Computed values

Al2InGaO6 (space group R3)
functional: PBEsol
remark: doubtful
orientationally averaged effective hole mass (harmonic average): 1.852 m0

Fe₅Pd (space group #164)
functional: EAM (force field)
remark: without LO-TO splitting
top zone-centre optical mode: 252 cm⁻¹

Sb₂AsPO₁₀ (space group #5)
functional: PBE
average volume per atom: 13.5 Å^3/atom

FeCoNi (space group #38), -1.5% biaxial strain in the (001) plane
functional: EAM (force field)
total energy per atom referenced to zero strain: 3.703 meV per atom
average in-plane stress (σ_xx + σ_yy)/2 (tensile > 0): -3.678 GPa

CoNiAl (space group #216)
functional: PBEsol
lowest ω_opt(Γ) (< 0 if imaginary): 226.0 cm⁻¹

Pr2CuO4 (space group I4/mmm), -2% uniaxial strain along [100]
functional: PBEsol
average volume per atom: 12.7 Å^3/atom
observed: unstrained Pr2CuO4 (I4/mmm): volume 13.69 Å³/atom (diffraction)

InCrO₃ (space group #161)
functional: MACE-MPA-0 (machine-learned potential)
arithmetic mean of the Voigt and Reuss shear moduli: 78.22 GPa
Hill Young's modulus E_H: 205.5 GPa
c11: 310.5 GPa
c12: 159.2 GPa
c13: 126.3 GPa
c33: 234.3 GPa

SiGe (space group R3m)
functional: revTPSS
remark: doubtful: it includes the strain energy of another functional's geometry
formation energy: 0.03 eV per atom

ordered Na₀.₅Li₀.₅TaS₃ (space group #155), at 20 GPa
functional: PBE
remark: doubtful: the gap is so narrow that the bands may be crossed or inverted
calculated lowest direct band-gap energy E_dir: 0.139 eV

GeZr₃O₈ (space group #25)
functional: PBE
remark: doubtful
orientationally averaged effective hole mass (harmonic average): 2.265 m0

rock-salt BaO
functional: r2SCAN
orientationally averaged effective hole mass (harmonic average): 1.048 m0

Ba3Hf2SnO9 (space group P4/mmm)
functional: MACE-MPA-0+D3(BJ) (machine-learned potential)
formation energy: -3.24 eV per atom

ordered Sr₀.₅Ca₀.₅TiO₃ (space group #121)
functional: PBEsol+U
remark: doubtful
orientationally averaged effective hole mass (harmonic average): 1.874 m0

ordered Hf₀.₂₅Zr₀.₂₅Ti₀.₅O₂ (space group #21)
functional: PBE
calculated lowest direct band-gap energy E_dir: 2.238 eV

InAg₇O₄ (space group #12)
functional: MACE-MPA-0 (machine-learned potential)
K_0: 41 GPa

PdPt2Co3O6 (space group C2/m)
functional: PBEsol
minimum first-shell distance around Pt: 1.983 angstrom
maximum first-shell Pt–neighbour separation r_max: 1.983 angstrom